When MgSc7 (P-6m2) (-2.4% biaxial strain in the (0001) plane) is calculated with PET-OMat-S (machine-learned potential), the strain-induced change in total energy is 8.933 meV per atom and the mean in-plane stress σ∥ (positive = tensile) is -2.522 GPa.

When the cadmium manganese titanium oxide CdMnTi2O6 (R-3) (R-3 ordering, 0% unlike pairs) is calculated with DFT-PBE (remark: not the ground state), the mass per unit volume is 5.143 g/cm³, the average nearest-neighbor distance is 1.950 Å, the lattice parameter along the a axis is 5.230 Å and the c-axis lattice parameter is 29.37 Å.

As measured, LiInS2 (orthorhombic, Pna21) has a band gap of 3.57 eV (direct). When lithium indium disulfide (P3m1) is calculated with GW (G0W0@PBE), the theoretical minimum direct band gap is 1.976 eV.

When AgInCuSn intermetallic (Pmn21) (sheared by +1.2% between the [100] and [010] axes) is calculated with DFT-PBEsol, the DOS within ~0.2 eV of EF is 0.357 states/eV per atom, the strain-induced change in total energy is 0.291 meV per atom and the stress in shear is 0.378 GPa.

We ran DFT-PBE on IrCo (R-3m) and found that its DOS within ~0.4 eV of EF is 1.265 states/eV per atom and its largest local magnetic moment (spin contribution) is 1.500 Bohr magnetons.

When tungsten(IV) oxide (P42/mnm) (same cell size and shape as SnO2) is calculated with DFT-PBE, the c33 is 162.2 GPa, the c44 is 89.99 GPa, the ν_VRH is 0.334, the polycrystalline longitudinal sound velocity is 5.138 km s⁻¹, the shear sound speed (polycrystalline) is 2.563 km s⁻¹ and the Debye temperature ΘD from the average sound velocity is 368.2 K.

We ran DFT-PBEsol on FePt2Li (P4/mmm) (remark: not the ground state) and found that its formation enthalpy is -0.3 eV per atom.

When zinc-blende tin monocarbide (F-43m) is calculated with PBEsol+D3(BJ), the cell volume per atom is 16 Å³ per atom.

We ran DFT-PBEsol on SnSi2GeO8 (C2) (+3.6% uniaxial strain along [010]) and found that its lattice parameter along the a axis is 7.091 Å, its b-axis lattice constant is 7.377 Å, its c-axis lattice parameter is 7.225 Å, its mass per unit volume is 3.300 g/cm³, its average nearest-neighbor distance is 1.666 Å and its shortest bond length from O to its first coordination sphere is 1.629 Å.

Experiment gives CoFe (Pm-3m) a bulk modulus of 188 GPa (300 K). When CoFe intermetallic (Pm-3m) is calculated with DFT-PBEsol, the K0 is 217 GPa.

We ran rev-vdW-DF2 on NiN6H12O4 (C2/m) (+1.2% uniaxial strain along [010]) (remark: doubtful) and found that its hole effective mass (harmonic mean over directions) is 2.943 m0.

As measured, Ag (Fm-3m) has a bulk modulus of 104 GPa (fcc). We ran DFT-PBE on metallic silver and found that its K0 is 91 GPa.

Experiment gives unstrained AlAs (zincblende, F-43m) a static permittivity of 10.1 (298 K). When aluminium arsenide (+4.5% [001] uniaxial strain, lateral dimensions fixed) is calculated with PBE+D3(BJ), the low-frequency dielectric constant is 12.

When SnZnO2 (P4mm) is calculated with PBE+D3(BJ) (remark: doubtful), the hole effective mass (harmonic mean over directions) is 1.099 m0.

When InGaNSb (P3m1) (-3% biaxial strain in the (0001) plane, other dimensions held) is calculated with LAK, the theoretical E_gap is 0.0 eV.

We ran PET-OMat-S (machine-learned potential) on the lanthanum ruthenium aluminum oxide La2RuAlO6 (P4/mmm) (remark: without LO-TO splitting) and found that its highest optical phonon frequency at Γ is 725 cm-1.